Calculated properties

[PBEsol] TaV (Cmmm, orthorhombic), (100)-oriented surface, 8.0 Å slab: calculated energy gap = 0.00 eV
[PBEsol] In4GaAs2Sb3 (Cm): calculated energy gap = 0.00 eV
[HSE06@PBE] monoclinic digallium trisulfide (Cc, monoclinic), (010)-oriented surface, 9.8 Å slab: calculated energy gap = 2.81 eV [experiment: bulk Ga2S3 (Cc): band gap 3.2 eV]
[PBE0] HfSiO4 (hafnium(IV) silicate) (C2, monoclinic): calculated energy gap = 6.96 eV [experiment: HfSiO4 (amorphous): band gap 6.0 eV]
[PBEsol+D3(BJ)] Mg2ZnO3 (Immm, orthorhombic): calculated energy gap = 2.69 eV
[SCAN] Sc3Al2N5 (Immm, orthorhombic): calculated energy gap = 0.93 eV
[HSE03] BaSrF2ClI (Pm, monoclinic): calculated energy gap = 5.24 eV
[PBE] InN (indium mononitride), thin (110)-oriented layer, about 11 Å thick, with scandium in place of the outermost indium: calculated energy gap = 0.63 eV
[LDA] 1T-tantalum disulphide: calculated energy gap = 0.00 eV
[HSE06] wurtzite boron monophosphide, (10-10)-oriented surface, 16.5 Å slab: calculated energy gap = 1.18 eV [experiment: bulk BP (F-43m): band gap 2.0 eV (300 K)]
[PBEsol] GaAl2P3 (Imm2, orthorhombic), (010)-oriented surface, 11.6 Å slab: calculated energy gap = 1.16 eV
[PBEsol] Fe8SeSTe6 (Amm2): calculated energy gap = 0.00 eV
[HSE06@PBE] Cs3HBr2 (P-6m2), (11-20) surface, 9.8 Å film: calculated energy gap = 3.42 eV
[HSE06@PBE] SnGeN2 (Ima2, orthorhombic), (010)-oriented surface, 11.7 Å slab: calculated energy gap = 1.25 eV
[HSE06@PBE] HfSe2 (hafnium(IV) selenide), two-dimensional (2D) nanosheet: calculated energy gap = 1.65 eV
[r2SCAN] In3Ga2P4As (Imm2), (010) surface, 4.1 Å film: calculated energy gap = 1.56 eV
[PBEsol] Cd2ZnSeTe2 (Imm2), (010) surface, 6.6 Å film: calculated energy gap = 1.15 eV
[HSE06] Ge2SSe (Pmc21): calculated energy gap = 1.36 eV [experiment: Ge2SSe (alloy, Pnma): band gap 1.38 eV (polarised absorption and photoreflectance)]
[WC] GeCSi6 (Pm, monoclinic): calculated energy gap = 0.00 eV
[HSE06@PBE] Si (elemental silicon) (C2/m, monoclinic): calculated energy gap = 0.75 eV [experiment: Si (diamond, Fd-3m): band gap 1.12 eV (300 K)]
[HSE06@PBE] ferroelectric orthorhombic zirconium oxide, (100)-oriented surface, 10.6 Å slab: calculated energy gap = 5.63 eV [experiment: bulk ZrO2 (P21/c): band gap 5.3 eV]
[PBE+D2] MgZn2O3 (Cm): calculated energy gap = 1.52 eV [experiment: MgZn2O3 (alloy, P63mc): band gap 3.99 eV (film, optical transmission)]
[PBE] HfZr2N3 (C2/m, monoclinic): calculated energy gap = 0.00 eV
[LDA] LaNi2Ge2 (I4/mmm), (100) surface, 8.3 Å film: calculated energy gap = 0.00 eV [experiment: bulk LaNi2Ge2 (I4/mmm): band gap 0 eV (a metal, no gap)]